Crystal; Space group; Theory; Average volume per atom [A^3/atom]; measured
ytterbium arsenide (YbAs); Fm-3m; PBE; 24.5; volume = 23.12 Å³/atom (diffraction)
SnGeS3; P2_1/c; revPBE+D3; 23.0; volume = 24.47 Å³/atom (diffraction)